First-principles data

Calculations on hexagonal ZnCo in P6/mmm (FM state) with DFT (PBE) yield a cell parameter a of 4.889 Å, a lattice constant c of 4.226 Å, a crystal density of 7.079 g/cc and a nearest-neighbor distance averaged over all atoms of 2.477 Å.
With rev-vdW-DF2, we obtain for AlB5N6 in P-62m (+3% uniaxial strain along [1-100]) (remark: doubtful) a hole effective mass (harmonic mean over directions) of 1.092 m_0.
Calculations on tetragonal Al3As2Sb in I-4m2 with PBE+D4 yield a minimum optical phonon frequency ω_min at the Γ point (imaginary modes negative) of 68.51 cm^-1.
Calculations on rhombohedral double perovskite TaBiBa2O6 (-2% isotropic strain within the (0001) plane) with GW (G0W0@PBE) yield a calculated band gap Eg of 3.45 eV. As measured, TaBiBa2O6 (R-3) has a band gap of 3.2 eV (film, 40 nm, optical absorption).
Calculations on monoclinic MoWO4 in Cm with r²SCAN+rVV10 yield a hole effective mass (harmonic mean over directions) of 0.486 m_0.
With PBE+D3(BJ), we obtain for 2H-WSSe in P6_3mc a calculated band gap Eg of 0.80 eV. Experimentally, WSSe (P3m1) has an optical gap of 1.84 eV (film, 1 layer, photoluminescence band centre).
Calculations on ThNi2Ge2 in I4/mmm (+0.75% biaxial strain in the (001) plane) with AM05 yield a mean atomic volume of 16.5 Å³/atom.
With DFT (PBEsol), we obtain for trigonal Mo3WN4 in P-3m1 (-2% isotropic strain within the (0001) plane) a mean atomic volume of 9.6 Å³/atom.
With DFT (PBE), we obtain for orthorhombic SnAg2Au in Ama2 a calculated band gap Eg of 0.00 eV.
Calculations on trigonal Hg2Cd4SeTe5 in P3m1 with MACE-MPA-0 (machine-learned potential) yield a minimum optical phonon frequency ω_min at the Γ point (imaginary modes negative) of 16.04 cm^-1.
Calculations on monoclinic Ge2STe in Pm (-1.6% isotropic strain within the (001) plane) with PET-OMat-S (machine-learned potential) yield a strain energy Es of 3.194 meV per atom and a ⟨σ∥⟩ (tension positive) of -1.256 GPa.
With hybrid DFT (HSE06), we obtain for monoclinic Sb2Se3 in C2/m a calculated Eg^dir of 1.087 eV. In experiments on Sb2Se3 (orthorhombic, Pnma), the smallest direct gap is 1.17 eV (298 K).
With GFN1-xTB (tight binding), we obtain for trigonal AlIn3N4 in P3m1 a mean atomic volume of 16.1 Å³/atom.
Calculations on Eu2Os3B5 in C2 with PBE+U yield a mean atomic volume of 14.6 Å³/atom. Experimentally, it has a volume of 14.34 Å³/atom (diffraction).
Calculations on monoclinic MgCaCl4 in C2/m (50% unlike-species pairs, C2/m ordering) with DFT-LDA (remark: doubtful: it includes the strain energy of another functional's geometry) yield a formation energy of -2.31 eV atom⁻¹.
With DFT (PBEsol), we obtain for Cs4PCl in P-6m2 (remark: doubtful) a hole effective mass (harmonic mean over directions) of 2.073 m_0.